Computed values

PW91 gives ordered PdGe0.25Si0.75 (Pm, No. 6) a mean atomic volume of 15.6 Å³ per atom.

PBE gives ordered Mg0.5Hg0.5Se (P63mc, No. 186) a mean atomic volume of 28.8 Å³ per atom.

PBE+rVV10L gives CoMn (P4/mmm, No. 123) a mean atomic volume of 10.6 Å³ per atom.

MACE-MPA-0 (machine-learned potential) gives H4PtRb2 (I4/mmm, No. 139) a mean atomic volume of 21.0 Å³ per atom.

PBE+D3(BJ) gives ordered WSe1.75Te0.25 (P3m1, No. 156) (-3.6% equibiaxial strain in (0001)) a mean atomic volume of 19.2 Å³ per atom.

PBEsol predicts that AlZr (Pm-3m, No. 221) has a mean atomic volume of 18.9 Å³ per atom.

r2SCAN gives Ta3VO10 (Pm) (at 15 GPa) a mean atomic volume of 12.6 Å³ per atom.

r2SCAN predicts that ordered Sc0.5Al0.5N (P4/mmm, No. 123) has a mean atomic volume of 10.1 Å³ per atom.

LDA predicts that BaSb2 (P21/m, No. 11) (+1.5% equibiaxial strain in (001)) has a mean atomic volume of 33.5 Å³ per atom.

PET-OMAD-S (machine-learned potential) gives ordered CsCl0.5Br0.5 (P4mm, No. 99) (-0.5% equibiaxial strain in (001)) a mean atomic volume of 35.5 Å³ per atom.

PW91 gives As2NaSn2 (R-3m, No. 166) (uniaxial strain ε = -1.2% along [1-100]) a mean atomic volume of 27.1 Å³ per atom. When unstrained As2NaSn2 (R-3m) is measured, the volume is 25.55 Å³/atom (diffraction).

PBE predicts that sulfur (S) (P3121, No. 152) (remark: doubtful) has a mean atomic volume of 32.3 Å³ per atom. Experimentally, S (Fddd) has a volume of 26.15 Å³/atom (293 K, diffraction).

PBEsol gives HfMoCN (R3m) a mean atomic volume of 10.9 Å³ per atom.

PBEsol+U gives MgZnCo4O8 (F-43m) a mean atomic volume of 9.2 Å³ per atom.

SevenNet-l3i5 (machine-learned potential) gives ordered Mg0.6Zn0.4S0.6Se0.4 (R3m, No. 160) a mean atomic volume of 23.4 Å³ per atom.

LDA gives zinc-blende hafnium nitride a mean atomic volume of 14.1 Å³ per atom. In experiments on HfN (Fm-3m), the volume is 11.53 Å³/atom (diffraction).

r2SCAN gives B2 RuSc a mean atomic volume of 16.4 Å³ per atom. Experiment gives RuSc (Pm-3m) a volume of 16.43 Å³/atom (diffraction).

PBEsol predicts that titanium(III) oxyfluoride (TiOF) (R-3m, No. 166) has a mean atomic volume of 9.9 Å³ per atom.

revPBE predicts that CGe3 (P-4m2, No. 115) has a mean atomic volume of 17.8 Å³ per atom.

PBE predicts that ordered InP0.6As0.4 (R3m, No. 160) has a mean atomic volume of 27.7 Å³ per atom.

PBE gives Cd6S3Se2Te (Cm, No. 8) (+0.5% equibiaxial strain in (001)) a mean atomic volume of 28.9 Å³ per atom.

PBEsol+D3 predicts that zinc-blende aluminum phosphide has a mean atomic volume of 20.3 Å³ per atom.

PBEsol predicts that delta′-dititanium nitride (+0.75% equibiaxial strain in (001)) has a mean atomic volume of 12.5 Å³ per atom. When unstrained Ti2N (I41/amd) is measured, the volume is 12.58 Å³/atom (diffraction).

PBE gives CoPdSi2 (P21, No. 4) (+2% equibiaxial strain in (100)) a mean atomic volume of 12.8 Å³ per atom.

Stillinger-Weber (force field) gives ordered Zn0.5Cd0.5Se0.25Te0.75 (R3m, No. 160) a mean atomic volume of 29.6 Å³ per atom.

LDA predicts that ordered Sn0.25Ge0.25Si0.5O2 (C2, No. 5) (-2.4% equibiaxial strain in (100)) has a mean atomic volume of 12.6 Å³ per atom.

MACE-MPA-0 (machine-learned potential) predicts that AgCuIn2Pt4 (P4/mmm, No. 123) (uniaxial strain ε = -4.5% along [110]) has a mean atomic volume of 16.2 Å³ per atom.

PET-OMat-S (machine-learned potential) gives SnPb4Ge5 (I-4) a mean atomic volume of 32.7 Å³ per atom.

PBE+D3(BJ) predicts that NbW2MoS8 (Pmm2) (+1% biaxial strain in the (010) plane) has a mean atomic volume of 17.9 Å³ per atom.

PBE+D3 gives ordered Ga0.8Al0.2As (I-4, No. 82) a mean atomic volume of 23.6 Å³ per atom.

PET-OMat-S (machine-learned potential) predicts that Fe3Ni2Pd (C2/m, No. 12) (+1% equibiaxial strain in (001)) has a mean atomic volume of 12.3 Å³ per atom.

PBEsol predicts that BiFe2O6Sc (R3, No. 146) has a mean atomic volume of 10.9 Å³ per atom.